Calculated properties

crystal; space group; system; experimental value; method; remark; result
Pb2SSe; Pmn21; on the lattice of Sn2SSe; unstrained PbS0.5Se0.5 (alloy, Fm-3m): band gap = 0.33 eV (300 K); LDA (VWN); -; calculated Eg 0.00 eV
marcasite-type RuAs2; Pnnm; -0.75% uniaxial deformation along [010]; -; DFT (r2SCAN); without LO-TO splitting; highest phonon wavenumber at q = 0 (without LO–TO splitting) 306 cm-1
B2 CoFe; Pm-3m; -; volume = 11.66 Å³/atom (diffraction); RPBE; -; mean atomic volume 11.8 Å^3/atom
Ge1 Sc2 Se2 Te2; Imm2; biaxially strained by -1% in the (001) plane; -; DFT (LDA); -; mean atomic volume 24.1 Å^3/atom
intermetallic RuIrCo; Imm2; -2.4% uniaxial deformation along [001]; -; DFT (PBE); -; "lattice parameter along the a axis 2.679 Å; b 3.736 Å; c 7.704 Å; ρ 15.17 g/cm³; average nearest-neighbor distance ⟨dNN⟩ 2.560 Å; shortest bond length from Co to its first coordination sphere 2.569 Å"
TiFe5O8 (titanium iron oxide); R-3m; -; -; DFT (r2SCAN); -; magnetization M 0.22 μB/atom
Si5C4Ge; I-4m2; +1% uniaxial strain along [001]; -; DFT (r2SCAN); -; "DOS near EF (about ±0.2 eV) 0.142 states/eV per atom; energy relative to the unstrained structure 1.004 meV atom⁻¹; stress along the uniaxial loading direction (positive for tension) 2.883 GPa"
intermetallic ErNi4Ag; F-43m; -; -; DFT (PBE); doubtful; "DOS near EF (about ±0.2 eV) 2.601 states/eV per atom; spin polarization near EF -72.11 %"
NaSi (sodium silicide); C2/c; -; volume = 24.23 Å³/atom (293 K, diffraction); DFT (PBEsol); -; mean atomic volume 23.2 Å^3/atom
2H-TaS2; -; -; formation enthalpy = -354 kJ/mol (powder, Kubaschewski's thermochemical tables); PBE+D3(BJ); -; E_form -1.17 eV atom⁻¹
C1 N2 Ta6; P312; -; -; DFT (LDA); -; E_form -1.03 eV atom⁻¹
CsNaF2 (cesium sodium fluoride); P4/mmm; -; -; DFT (PBEsol); without LO-TO splitting; highest phonon wavenumber at q = 0 (without LO–TO splitting) 253 cm-1
In5AlN6 (indium aluminum nitride); P31m; -; -; DFT (LDA); -; "ρ 6.691 g/cm³; average nearest-neighbor distance ⟨dNN⟩ 2.027 Å; lattice parameter along the a axis 5.947 Å; c 5.552 Å; average nearest-neighbor distance at the 4-coordinate Al site 1.899 Å"
Co2Si (cobalt silicide); P63/mmc; using the Pd2Si cell parameters; -; DFT (PBEsol); -; "DOS near EF (about ±0.2 eV) 1.827 states/eV per atom; spin polarization near EF -62.31 %; highest spin moment of any atom 1.334 μB"
delta-TiH2; Fm-3m; P = 3 GPa; TiH2 (Fm-3m) at ambient pressure: volume = 7.25 Å³/atom (diffraction); PET-OMat-S (machine-learned potential); -; mean atomic volume 7.0 Å^3/atom
Al2 As1 Sb1; P-4m2; -; -; WC; -; electron effective mass m* 0.13 m_0